Calculated properties

With GGA-PBEsol, we obtain for tetragonal Hf2Rh in I4/mcm a D(E) averaged from about 0.2 eV below to about 0.2 eV above E_F of 1.332 states/eV per atom, a single-crystal elastic constant C11 of 180.8 GPa, a single-crystal elastic constant C12 of 195.0 GPa, a single-crystal elastic constant C13 of 92.01 GPa, a single-crystal elastic constant C33 of 164.3 GPa and a single-crystal elastic constant C44 of -2.22 GPa. Calculations on rhombohedral Mg2BiS in R-3m with SevenNet-l3i5 (machine-learned potential) yield a formation enthalpy of -0.70 eV per atom. With HSE06 hybrid DFT, we obtain for trigonal TaSi2C3 in P3m1 a D(E) averaged from about 0.2 eV below to about 0.2 eV above E_F of 0.262 states/eV per atom. Calculations on monoclinic Zn2Y2Cu2As3P in Cm ((001) biaxial strain, ε = -2%) with r2SCANh+SOC yield a volume per atom of 18.6 A^3/atom. Calculations on tetragonal La2O3 in P4_2/mcm with PET-MAD-S 1.6+D3(BJ) (machine-learned potential) yield a volume per atom of 18.4 A^3/atom. Experimentally, La2O3 (Ia-3) has a volume of 18.62 Å³/atom (diffraction). Calculations on rhombohedral Mn3Te4 in R-3m with rVV10 yield a min. optical phonon freq. at Γ (imag. as negative) of 35.29 1/cm. Calculations on tetragonal TiIr2Au in P4/mmm with GGA-PBEsol (remark: without LO-TO splitting) yield a highest optical phonon frequency at Γ of 207 1/cm. With GGA-PBEsol, we obtain for trigonal Pt2CdGa2 in P-3m1 a K_0 of 141 GPa.